Computed values

According to EV93, the (010) surface of TiTaMo4 [Cmmm] (14.3 Å slab) has a workfunction of 3.4 eV. At the DFT (r2SCAN) level, a neutral Al-on-Ru antisite (site 1 of 2) in Ru3RhAl4 [I4/mmm] (40-atom cell) shows a mean outward relaxation of the nearest neighbours around the defect of 0.131 Å and a maximum change in position of a host atom of 0.162 Å. According to SOGGA, La8CoPd3 [R-3m] has a density of electronic states g(E) within roughly 0.4 eV on either side of the Fermi level of 1.135 states/eV per atom. According to DFT (r2SCAN), Co2AgZn9 [P4/mmm] has a density of electronic states g(E) within roughly 0.4 eV on either side of the Fermi level of 0.416 states/eV per atom. At the hybrid DFT (HSE06) level, S at the O position (SO) (site 3 of 3) in calciotantite (CaTa4O11) (1 of 22 replaced) shows a lattice parameter a of 6.214 Å, a unit cell dimension c of 12.42 Å, an average bond length at the dopant site (2 nearest neighbors) of 2.446 Å and a change in average atomic volume of 2.014 %. At the r2SCANh level, Bi at the Se position (BiSe) in CoSeBr [P-1] (1 of 12 replaced) shows a computed widest gap in the density of states around EF of 1.303 eV, a computed electronic gap between occupied and empty levels of 1.303 eV, a total spin magnetic moment of the cell of 1 Bohr magnetons and a maximum atom-resolved spin moment of 0.845 Bohr magnetons. At the r2SCAN+rVV10 level, LaBiO2I2 [P4mm] shows a photon energy at which the absorption coefficient reaches 10 μm⁻¹ of 3.393 eV, an optical reflectance for 589 nm light of 20.52 %, a n(589 nm) of 2.656, a k at 589 nm of 0.000, a n(193 nm) of 1.689 and a k at 193 nm of 1.460. According to r2SCAN+SOC, the (010) surface of YRhGa [Pnma] (8.5 Å slab) (remark: doubtful: it includes the strain energy of another functional's geometry) has a surface energy per unit area of 1.5 J/m2. At the DFT (r2SCAN) level, Pd3NiS4 [P42/m] shows a formation energy per atom of -0.5 eV/atom. At the DFT (PBEsol) level, Ta3MoIr8Co4 [Cm] shows a formation energy per atom of -0.5 eV/atom. At the hybrid DFT (HSE06) level, the (101) surface of CuSn4 [P4/nbm] (4.3 Å slab) shows a density of electronic states g(E) within roughly 0.2 eV on either side of the Fermi level of 0.349 states/eV per atom. According to optB86b-vdW, Mg5PdIn [P4/mmm] has a density of electronic states g(E) within roughly 0.4 eV on either side of the Fermi level of 0.352 states/eV per atom. At the hybrid DFT (HSE06) level, a neutral vacant Se site (VSe) (site 1 of 2) in Cu2FeSiSe4 [Fmm2] (supercell size: 32 atoms) shows a computed widest gap in the density of states around EF of 1.015 eV, a computed electronic gap between occupied and empty levels of 1.015 eV, a total spin magnetic moment of the cell of 0.000 Bohr magnetons and a maximum atom-resolved spin moment of 3.503 Bohr magnetons. At the HLE16 level, Mo at the Se position (MoSe) (site 2 of 2) in γ-GaSe [R3m] (1 of 14 replaced) shows a computed widest gap in the density of states around EF of 0.871 eV and a computed electronic gap between occupied and empty levels of 0.000 eV. When undoped GaSe (R3m) is measured, the band gap is 2.1 eV (Photoluminescence). At the vdW-DF3-opt1 level, Ag at the Nb position (AgNb) in Nb2C [P-3m1] (1 of 18 replaced) shows a density of electronic states g(E) within roughly 0.4 eV on either side of the Fermi level of 0.478 states/eV per atom. According to WC, the (100) surface of ordered InCl0.6I0.4 [C2/m] (19.0 Å slab) (remark: doubtful: it includes the strain energy of another functional's geometry) has a surface energy per unit area of 0.1 J/m2. According to DFT (PBEsol), IrZnGa [P-62m] has a formation energy per atom of -0.3 eV/atom. According to DFT (PBEsol), a neutral C-on-Ni antisite (CNi) in Y2NiCuC [P4/mmm] (supercell size: 30 atoms) has a density of electronic states g(E) within roughly 0.4 eV on either side of the Fermi level of 0.648 states/eV per atom. At the r2SCAN+SOC level, a neutral vacant Ag site (VAg) in Ag4SnSe5 [I4/m] (40-atom simulation cell, with respect to the elemental phases) (remark: doubtful: it includes the strain energy of another functional's geometry) shows a defect formation enthalpy ΔHf of 0.6 eV. At the DFT (PBEsol) level, the (001) surface of VW2 [I4/mmm] (9.2 Å slab) shows a surface energy per unit area of 4.6 J/m2. At the DFT-LDA level, the (110) surface of YPtPdIn [F-43m] (11.8 Å slab) (remark: doubtful: it includes the strain energy of another functional's geometry) shows a surface energy per unit area of 1.3 J/m2. At the DFT (r2SCAN) level, the (110) surface of Sc2CoIn [P4/mmm] (6.7 Å slab) shows a net spin moment of 0.0 μB/atom. At the DFT (r2SCAN) level, Pt5Cu4 [P1] shows a lattice parameter a of 4.672 Å, a lattice constant b of 4.675 Å and a unit cell dimension c of 5.986 Å. At the TM level, the (100) surface of ZrTiAs2Te2 [Imm2] (7.2 Å slab) (remark: doubtful: it includes the strain energy of another functional's geometry) shows a surface energy per unit area of 1.3 J/m2. At the DFT (r2SCAN) level, the (010) surface of PdGaF6 [P-1] (7.5 Å slab) shows a density of electronic states g(E) within roughly 0.2 eV on either side of the Fermi level of 0.669 states/eV per atom. At the DFT-LDA level, the (110) surface of Hf2RuRh [P4/mmm] (9.1 Å slab) shows a density of electronic states g(E) within roughly 0.2 eV on either side of the Fermi level of 0.481 states/eV per atom. According to MACE-MPA-0 (machine-learned potential), Mn substituting for Cu (site 1 of 2) in Cu2InAlS3Se [P1] (1 in 8) has a substitutional energy of 0.0 eV. According to DFT (PBEsol), neutral O at an interstitial site (O_i) in Ti4CSb2P [P-3m1] (32-atom simulation cell, with respect to the elemental phases) has a defect formation enthalpy ΔHf of -1.2 eV. At the DFT (r2SCAN) level, ScRu4Sn3 [I4/mmm] (remark: doubtful) shows a density of electronic states g(E) within roughly 0.4 eV on either side of the Fermi level of 0.257 states/eV per atom. According to rVV10, a sheet of TiMo2S6 [Cm] (1 layer) has a formation energy per atom of -0.9 eV/atom. At the rVV10 level, Cr at the Sb position (CrSb) (3-fold site) in Sb2AsS2 [C2/m] (1 of 12 replaced) (remark: doubtful: the average over energy may be far from the value at the Fermi level itself, and can even change the other way) shows a density of electronic states g(E) within roughly 0.4 eV on either side of the Fermi level of 0.082 states/eV per atom and a spin polarization P close to the Fermi level of 24.07 %. At the DFT-LDA level, Pd4Au5 [I4/mmm] shows a density of electronic states g(E) within roughly 0.2 eV on either side of the Fermi level of 0.565 states/eV per atom.